Crystal & Space group & Case & Method & Remark & Result & measured \\
\hline
SrBi2Se4 & R-3m & - & vdW-DF-cx & - & ΔH$_f$ -0.85 eV atom⁻¹ & - \\
BaYCuSe$_3$ & Cmcm, #63 & - & r2SCAN & - & volume 25.9 A^3/atom & - \\
Co$_3$IrGe$_6$Te$_2$ & P1, #1 & - & r2SCAN & - & bulk modulus K 110 GPa & - \\
Fe$_6$CuAlC & F-43m, #216 & - & r2SCAN & - & bulk modulus K 163 GPa & - \\
MgHf$_6$N$_3$S$_6$(0001) surface & P-31m, #162 & - & the study of adsorption in HSE06 (starting from r²SCAN's structures) & - & O adsorption energy (HSE06) 1.64 eV & - \\
TiNb$_3$Al$_8$ & P4mm, #99 & - & r2SCAN & - & calculated bandgap energy 0.00 eV & - \\
ThFe3Co2 & P6/mmm & - & r2SCAN & - & signed spin polarisation of the current (majority +, minority −) 22 %; smallest unscreened plasma frequency for any polarisation direction 3.33 eV; max. eigenvalue of the ω$_p$ tensor 4.52 eV; ρ × λ 14.9 10⁻¹⁶ Ω m²; best-axis ρλ product 10.1 10⁻¹⁶ Ω m²; ρ × λ (worst-case axis) 19.6 10⁻¹⁶ Ω m² & - \\
ZnSnP2 & Pmc21 & - & r2SCAN & - & density 4.52 g/cm3; energy above the convex hull of competing phases 10 meV atom⁻¹; cohesive energy per atom 3.13 eV atom⁻¹ & ZnSnP2 (chalcopyrite, I-42d): density 4.53 g/cm³ (from lattice constants) \\
LiZr$_4$Zn$_7$ & P2/m, #10 & - & r2SCAN & - & calculated bandgap energy 0.00 eV & - \\
Cu$_3$VTe$_3$Se & R3m, #160 & - & r2SCAN & - & ΔH$_f$ -0.37 eV atom⁻¹ & - \\
HfSn2S6 & P-31m & - & HSE06 & - & volume 26.8 A^3/atom & - \\
Ga$_{23}$Sn$_2$As$_{11}$P$_{12}$(11-22) surface & P3m1, #156 & - & r2SCAN & - & surface energy 0.87 J m-2 & - \\
In4Ga2SbAs5 & Pmm2 & - & the study of doping limits (r²SCAN, against HSE06's band edges) & - & n-type doping limit below the CBM -0.92 eV & - \\
Ba2ScGaSnO3 & P4/nmm & (001) surface & r2SCAN & - & work function φ 1.33 eV & - \\
Pb$_3$SnTe$_4$ & Pmm2, #25 & - & r²SCAN+rVV10 & without spin-orbit coupling & calculated bandgap energy 0.55 eV & - \\
SiSe$_2$ (silicon diselenide) & I-42d, #122 & - & r²SCAN+rVV10 & - & volume 25.6 A^3/atom & SiSe2 (Ibam): volume 28.25 Å³/atom (diffraction) \\
Ti$_2$TaRe$_5$N$_{12}$ & Amm2, #38 & - & r2SCAN & - & shear modulus 155 GPa; Young's modulus 382 GPa & - \\
Ir$_{13}$O$_{26}$(O$_2$) & P2/m, #10 & - & r2SCAN & - & shear modulus 82 GPa; Young's modulus 221 GPa & - \\
Al$_3$AsS$_3$(010) surface & Cmc2$_1$, #36 & - & r2SCAN & - & IP 6.62 eV & - \\
Li$_6$Ca$_2$PbO$_6$ & R-3, #148 & - & r2SCAN & - & net magnetic moment μ 0.00 μB per atom & - \\
Bi3AsSe3 & P21/m & - & r²SCAN with spin-orbit coupling & - & E$_{inv}$ (r2SCAN, negative for inverted bands) 0.18 eV & - \\
ZnV7O16 & Pm & - & r2SCAN & - & density 4.13 g/cm3; energy above the convex hull of competing phases 34 meV atom⁻¹; cohesive energy per atom 5.81 eV atom⁻¹; DOS at E$_F$ 0.13 per eV per atom & - \\
LiPaO3 & C2221 & - & r²SCAN+rVV10 & - & net magnetic moment μ 0.00 μB per atom & - \\
Ru$_2$ZrGa(101) surface & P4/mmm, #123 & - & r2SCAN & - & surface energy 2.34 J m-2 & - \\